Task: estimate the r2SCAN+rVV10//rev-vdW-DF2 result for the reaction RuF5* + B* → RuF4* + BF* on the Ru(0001) surface (remark: this method puts whole depositions too far uphill).
Answer: reaction energy (each species adsorbed separately) -1.57 eV

Task: estimate the ωB97M-V/SMD//B3LYP-D4 result for Ga-As bond oxidation in an aqueous medium with HO2⁻ as the oxidant (GaAs represented by a Ga(OH)2(H2O)-AsH2 cluster) (3 further explicit waters, etchant at 1 mol/L, multistep oxidation) (remark: this method missed its lab check; includes the metal's uptake of water; the metal may hold too few waters).
Answer: Gibbs energy of the reactant complex relative to the separated reactants (25 °C) -40.2 kJ/mol, Gibbs energy of the first intermediate relative to the separated reactants (with the bond whole and no new group other than water on the metal after the oxidant has split, 25 °C) -288.6 kJ/mol, Gibbs energy of the second transition state relative to the separated reactants (Ga-O forms, 25 °C) -263.6 kJ/mol, Gibbs energy of the second intermediate relative to the separated reactants (with the bond whole and a new group other than water on the metal after the oxidant has split, 25 °C) -269.0 kJ/mol, Gibbs energy of the third transition state relative to the separated reactants (Ga-As breaks and 2 H transfers, 25 °C) -254.9 kJ/mol and Gibbs energy of the product complex relative to the separated reactants (25 °C) -358.6 kJ/mol

Q: What does ωB97M-V//ωB97X-D3(BJ) give for the gas-phase ion-pair formation e⁻ + In(SiMe3)Cl2 → InCl2⁻ + SiMe3⁺ + e⁻ (remark: not checked against measurements)?
A: The thermochemical threshold energy at 0 K is 5.66 eV.

Task: estimate the PBE0-D3(BJ) result for gaseous [Sc(nPr)3]2.
Answer: shortest Sc-C distance (centre to ligand) 2.197 Å, longest Sc-C distance (centre to ligand) 2.364 Å, intrinsic atomic orbital charge on the central Sc 1.28 e, Bader charge on the central Sc 1.87 e and distance between the two central atoms 3.071 Å

Q: What does r²SCAN give for polar orthorhombic (Pca21) HfO2 ((001) film at +3% biaxial strain, lowest unconstrained path found for polarization reversal in 32 formula units) (remark: not checked against measurements; the path passes a structure below both polar states; its saddle is one of uniform reversal)?
A: The switching barrier is 2.5 meV per formula unit.

Task: estimate the transition-state theory on r2SCAN+rVV10 result for the reaction O-H* + MoCp2H2 → O-MoH2(C5H5)* + CpH (MoCp2H2 = bis(cyclopentadienyl)dihydridomolybdenum) on a-SiO2 slab with 4.1 surface OH per nm² (1.45 nm² cell, gas at 10 Pa) (remark: this method missed its lab check on sticking probabilities; one patch of a glass that a learned potential made; the adsorbed and transition states count from slightly different forms of the surface; the reference surface relaxed to a lower form; the slab has a lower form; with estimated vibrations).
Answer: log10 of the prefactor of the reaction from the adsorbed state in s⁻¹ (250 °C) 13.0 and log10 of the rate constant of the reaction from the adsorbed state in s⁻¹ (250 °C) 1.7

Task: estimate the transition-state theory on r2SCAN+rVV10 result for tetrakis(dimethylamido)molybdenum adsorbed on a full inhibitor layer of acetylacetone (enol) (bound by Hacac → C5H7O2* + ½ H2; 2.7 per nm²) on bare W(110) (1.48 nm² cell) (remark: not checked against measurements; with estimated vibrations).
Answer: Arrhenius activation energy of molecular desorption (250 °C) 0.62 eV, log10 of the prefactor of molecular desorption in s⁻¹ (250 °C) 18.6, log10 of the rate constant of molecular desorption in s⁻¹ (150 °C) 11.2 and log10 of the rate constant of molecular desorption in s⁻¹ (250 °C) 12.7

Task: estimate the harmonic transition-state theory on rev-vdW-DF2 result for the reaction CH3CNCH3* → CH3NCCH2* + H* on Al/Sc-terminated Al3Sc(111) (remark: this method missed its lab check on barriers).
Answer: log10 of the forward rate constant in s⁻¹ (200 °C) 5.3, log10 of the forward rate constant in s⁻¹ (300 °C) 6.6, log10 of the forward rate constant in s⁻¹ (400 °C) 7.5 and log10 of the backward rate constant in s⁻¹ (300 °C, per site at unit coverages) 6.0

Q: What does PBE0-D3(BJ) give for the gas-phase reaction Ir(acac)(CO)2 → Ir(acac)(CO) + CO (acac: acetylacetonate) (remark: not checked against measurements)?
A: The reaction enthalpy at 298 K is 302.4 kJ/mol and the reaction entropy at 298 K and 1 bar is 164 J/(mol K).

Task: estimate the HISS result for C in an interstitial position in β-Ga2O3 (#12) (net spin 1 μB at charge +3 and 0 μB at charge +2, in a metastable form at charge +3) (remark: one charge is never the lowest (negative U); such values missed their lab check).
Answer: relaxation energy (charge +3, from the geometry of charge +2) 1.95 eV and relaxation energy (charge +2, from the geometry of charge +3) 2.70 eV

Task: estimate the r2SCAN+rVV10 result for a gain peak (mostly the O-H stretch of weakly hydrogen-bonded OH bonded to three Mg) in the infrared difference spectrum (after less before, reacting groups only, field normal to the surface, 20 cm-1 line width) of the step O-H* + SiMe3(NMe2) → O-SiMe3* + HNMe2 on hydroxylated MgO(111), with 13.1 bridging OH per nm² (0.9 nm² cell) (remark: such values missed their lab check in r2SCAN+rVV10; the product may have lower forms).
Answer: harmonic wavenumber 3942 cm-1

Q: What does r²SCAN give for an O atom (bonded to 2 In and 2 Zn; 2.82 Å from the defect) at interstitial H (charge +1; as a hydroxyl; nearest metals Zn at 2.4 Å, Zn at 2.5 Å, Zn at 2.6 Å, Zn at 2.8 Å and Zn at 2.9 Å) in amorphous In-Ga-Zn oxide (In:Ga:Zn = 1:3:6) (remark: such values missed their lab check; a learned potential made the glass; includes a lasting rearrangement of the glass)?
A: The quadrupole coupling C_Q of ¹⁷O is 2.72 MHz and the field-gradient asymmetry η is 0.69.

Task: estimate the PBE0-D3(BJ)//ωB97X-D3(BJ) result for Br atom elimination from SiHFBr2 upon gas-phase electron capture to leave the SiHFBr⁻ anion (remark: not checked against measurements).
Answer: thermochemical threshold energy at 0 K 1.89 eV

Q: What does B2GP-PLYP-D3(BJ)//ωB97X-D3(BJ) give for F atom elimination from TaFCl upon gas-phase electron capture to leave the TaCl⁻ anion (remark: not checked against measurements; includes a large, rough spin-orbit shift; a ground state's spin is unsure)?
A: The thermochemical threshold energy at 0 K is 5.51 eV.

Task: estimate the r2SCAN-D4//ωB97X-D3(BJ) result for the gas-phase ion-pair formation e⁻ + SiMe3Et → SiMe2Et⁺ + CH3⁻ + e⁻ (remark: not checked against measurements).
Answer: thermochemical threshold energy at 0 K 9.96 eV

Task: estimate the B2GP-PLYP-D3(BJ)//ωB97X-D3(BJ) result for the gas-phase dissociative electron attachment e⁻ + ZnEt(OMe) → Zn(OMe) + C2H5⁻ (remark: not checked against measurements).
Answer: thermochemical threshold energy at 0 K 3.23 eV

Task: estimate the r²SCAN result for Ge in an interstitial position in 4H-SiC (in the lowest form on its migration path) (remark: a rival form or path lies close; not checked against measurements).
Answer: lowest principal value of the elastic dipole (positive if it expands the crystal) (charge +2, Fermi level at the valence band top) 20.0 eV, middle principal value of the elastic dipole (positive if it expands the crystal) (charge +2, Fermi level at the valence band top) 20.2 eV and highest principal value of the elastic dipole (positive if it expands the crystal) (charge +2, Fermi level at the valence band top) 22.5 eV

Q: What does r²SCAN give for an O atom (bonded to 1 In and 2 Ga; 3.11 Å from the defect) at an O vacancy (charge +2; the missing O was bonded to 1 In, 1 Ga and 2 Zn; nearest metals Zn at 2.3 Å, In at 2.7 Å, Zn at 2.7 Å, Ga at 2.9 Å and Ga at 3.3 Å) in amorphous indium gallium zinc oxide with an atomic ratio of In:Ga:Zn = 3:1:2 (remark: such values missed their lab check; a learned potential made the glass)?
A: The quadrupole coupling C_Q of ¹⁷O is 5.27 MHz and the field-gradient asymmetry η is 0.65.

Task: estimate the r²SCAN result for Mg at the Al position in Al3Ni2 (#164) (the 2d Al site).
Answer: relaxation volume (180-site supercell) 4.4 Å³, distance from the defect atom to the nearest Ni atom 2.50 Å and Bader charge of the Mg defect atom 1.57 e

Q: What does ωB97M-V//ωB97X-D3(BJ) give for the gas-phase dissociative electron attachment e⁻ + SiMe3(NCO) → SiMe3 + NCO⁻ (remark: not checked against measurements)?
A: The thermochemical threshold energy at 0 K is 1.94 eV.

Q: What does HSE06-D3//r2SCAN+rVV10 give for SiF2 adsorbed on bare Si(100), with buckled dimers (p(2×2)) (coverage 0.85 per nm², intact) (remark: the same calculation in r2SCAN+rVV10 missed its lab check)?
A: The adsorption energy (negative if bound) is -2.35 eV.

Task: estimate the CCSD(T)//ωB97X-D3(BJ) result for electron-impact ion-pair formation from gas-phase SiH3SiH yielding SiH⁺ and SiH3⁻ (remark: not checked against measurements).
Answer: thermochemical threshold energy at 0 K 9.16 eV

Q: What does scalar-relativistic r2SCAN give for the isolated neutral Zn–Cs diatomic system (lowest electronic state found, positive if the Cs end is positive)?
A: The dipole moment (0.3 Å apart) is -0.47 D, the dipole moment (0.35 Å apart) is -0.14 D, the dipole moment (0.4 Å apart) is -0.24 D, the dipole moment (0.45 Å apart) is -0.13 D, the dipole moment (0.5 Å apart) is -1.25 D and the dipole moment (0.6 Å apart) is 0.16 D.

Q: What does r²SCAN give for N on O's site next to a vacancy of O in α-Al2O3 (R-3c) (charge -1) (remark: such values missed their lab check, which had only other elements)?
A: The initial-state Al 2p binding-energy shift from the perfect crystal (mean over 2 atoms 1.5 Å from the defect's centre) is -0.97 eV, the initial-state Al 2p binding-energy shift from the perfect crystal (one atom 2.2 Å from the defect's centre) is -0.35 eV, the initial-state Al 2p binding-energy shift from the perfect crystal (one atom 2.3 Å from the defect's centre) is -1.01 eV, the initial-state Al 2p binding-energy shift from the perfect crystal (one atom 2.8 Å from the defect's centre) is -0.42 eV and the initial-state Al 2p binding-energy shift from the perfect crystal (one atom 2.9 Å from the defect's centre) is -0.89 eV.

Q: What does r²SCAN give for R3m-phase InGaZnO4 doped on the Zn site at Mg/(Mg + Zn) = 11.1 at.% (1.4×10²¹ Mg atoms/cm³) (crystal with Ga and Zn in separate layers, periodic array of neutral dopants, at the undoped r2SCAN lattice, site symmetry m) (remark: not checked against measurements; the cell's shape limits the site symmetry)?
A: The mean nearest-neighbor distance of Mg is 1.989 Å, the shortest nearest-neighbor distance of Mg is 1.985 Å, the longest nearest-neighbor distance of Mg is 1.997 Å, the displacement of Mg from the lattice site is 0.08 Å and the mean nearest-neighbor distance of the replaced atom in the undoped host is 1.987 Å.

Q: What does HISS give for an O vacancy with added 2 H near the interface of amorphous Al2O3 on amorphous InGaZn4O7 (0.2 Å into the amorphous Al2O3 from interface 1) (remark: one site in one model; not checked against measurements)?
A: The binding energy (positive if bound) relative to 2 free H atoms (charge 0 before and after) is 5.31 eV.

Q: What does ωB97M-V//ωB97X-D3(BJ) give for the vapor-phase elimination of atomic H from SiH(NCO) to give Si(NCO) (remark: not checked against measurements)?
A: The bond dissociation energy at 0 K is 3.13 eV.

Task: estimate the HISS result for oxygen vacancy with incorporated hydrogen near the interface of amorphous SiO2 on amorphous InGaZnO4, model 2 (2.3 Å into the amorphous InGaZnO4 from interface 1) (remark: one site in one model; one charge is only metastable; the glass itself may hold the carrier; the passivant doesn't stay bonded at the defect; a nearby site is lower; a lower state of another sort isn't counted; includes a wider rearrangement of the stack; an unsure charge correction; the same calculation in HSE06 missed its lab check).
Answer: transition level above valence band of amorphous InGaZnO4 (+3/+1) 3.96 eV

Q: What does rev-vdW-DF2//r2SCAN+rVV10 give for the reaction CoCl2(NH3)* + NH3(g) → CoCl2(NH3)2* at the added Co atom (originally bonded to 3 Co) on Co(0001) + adatom (1.31 nm² cell) (remark: not checked against measurements; a state may be metastable)?
A: The reaction energy of the ligand's uptake is -0.93 eV.

Q: What does TASK on r2SCAN+rVV10 geometries give for a wurtzite AlN(0001) film sandwiched between two W(110) electrodes under short-circuit boundary conditions (12 cation planes thick, bcc W strained to fit the film, abrupt single-domain model) (remark: not checked against measurements)?
A: The out-of-plane electric field in the film (negative if it opposes the polarization) is 3.3 MV/cm.

Task: estimate the LAK on r2SCAN geometries result for an O atom (bonded to 1 Ga and 2 Zn; 2.81 Å from the defect) at interstitial H (charge -1; as H on metal; nearest metals Zn at 1.7 Å, In at 1.9 Å, Zn at 3.2 Å, Ga at 3.3 Å and Ga at 3.3 Å) in amorphous indium gallium zinc oxide with an atomic ratio of In:Ga:Zn = 1:1:2 (remark: such values missed their lab check; a learned potential made the glass; usually not the lowest form at this charge).
Answer: quadrupole coupling C_Q of ¹⁷O 3.64 MHz

Task: estimate the rev-vdW-DF2 result for V5Si3 (#140).
Answer: volume 13 Å³/atom
As measured, it has a volume of 13.21 Å³/atom (diffraction).